| Crystal | Symmetry | System | Method | Remark | Result | experiment |
|---|---|---|---|---|---|---|
| HfSiO4 (hafnium orthosilicate) | F-43m | -2.4% uniaxial strain along [111] | PET-OMat-S (machine-learned potential) | - | V/N 23.2 Å³/atom | unstrained HfSiO4 (I41/amd): volume = 10.73 Å³/atom (diffraction) |
| GeSSe | - | sheet | PW91 | doubtful | VBM depth below vacuum 5.71 eV | - |
| Sn3Ge | C2/m | -1.5% uniaxial strain along [100] | GFN1-xTB (tight binding) | doubtful: it relaxed to a cell whose proportions differ from the given one's by over 8% | V/N 21.2 Å³/atom | - |
| NbSi3C4 | P3m1 | - | DFT (r2SCAN) | - | V/N 11.3 Å³/atom | - |
| β-lithium gallium oxide | - | - | HSE06@PBE | - | calculated E_gap 4.82 eV | band gap = 5.6 eV (orthorhombic) |
| Cr3CoAs4 | P2/m | - | MACE-MPA-0 (machine-learned potential) | - | formation enthalpy -0.16 eV atom⁻¹ | - |
| HgCdSe2 | P-4m2 | - | DFT-PBE | - | V/N 30.2 Å³/atom | - |
| SnGeO4 | Pmn2_1 | -0.8% biaxial strain in the (001) plane | DFT-PBE | - | E(ε) − E(0) 1.454 meV atom⁻¹; ⟨σ∥⟩ (tension positive) -2.409 GPa | - |
| RbZrFeAs2 | I-4m2 | no spin | DFT-PBEsol | - | calculated E_gap 0.00 eV | - |
| ZrO2 (zirconium dioxide) | C2/m | on the lattice of TiO2 | DFT (LDA) | doubtful: a control may not isolate what it is meant to, or may not be quite as described | calculated lowest direct band-gap energy E_dir 3.899 eV | unstrained ZrO2 (monoclinic, P21/c): smallest direct gap = 5.3 eV (electron energy loss spectroscopy) |
| AlBP2 | P3m1 | +2% biaxial strain in the (0001) plane | DFT-PBEsol | - | me* 0.40 m_e | - |
| MoTa2 | P-3m1 | on the lattice of W2Mo | rSCAN | - | calculated E_gap 0.00 eV | - |
| SnHfS3O | Cm | +2.4% uniaxial strain along [010] | GLLB-SC | - | calculated E_gap 1.51 eV | - |
| SiO2 (silicon dioxide) | C2/c | - | PET-OMAD-S+D3(BJ) (machine-learned potential) | - | V/N 13.9 Å³/atom | volume = 17.22 Å³/atom (diffraction) |
| GeBiSbSe4 | - | two-dimensional crystal | HSE06@PBE | doubtful | VBM depth below vacuum 5.25 eV | - |
| Al5P4As | I-4 | - | GW (G0W0 from PBE) | - | calculated lowest direct band-gap energy E_dir 2.691 eV | - |
| YCl3 (yttrium(III) chloride) | - | two-dimensional crystal | rSCAN | doubtful: it includes the strain energy of another functional's geometry | formation enthalpy -2.61 eV atom⁻¹ | - |
| chalcopyrite copper gallium selenide | - | +1.5% biaxial strain in the (001) plane, other dimensions held | DFT-PBE | - | minimum optical phonon frequency ω_min at the Γ point (imaginary modes negative) 63.56 cm⁻¹ | - |
| Al2Ga | P-3m1 | -1.5% uniaxial strain along [0001] | DFT (r2SCAN) | - | V/N 16.3 Å³/atom | - |
| Si2GeO6 | C222 | at 7.5 GPa | DFT-PBEsol | - | calculated E_gap 4.82 eV | - |
| CaMgCl4 | P2/m | - | PBE+D3(BJ) | - | V/N 24.9 Å³/atom | - |
| NiCo2RuSi8 | Cm | at 8 GPa | optB88-vdW | - | V/N 13.0 Å³/atom | - |
| RuCoCu4Al6 | P2/m | at 4.5 GPa | PW91 | - | density of states within about 0.4 eV of the Fermi energy 0.434 states/eV per atom | - |
| MoW2TaS8 | P3m1 | - | PBE+D3(BJ) | - | V/N 17.7 Å³/atom | - |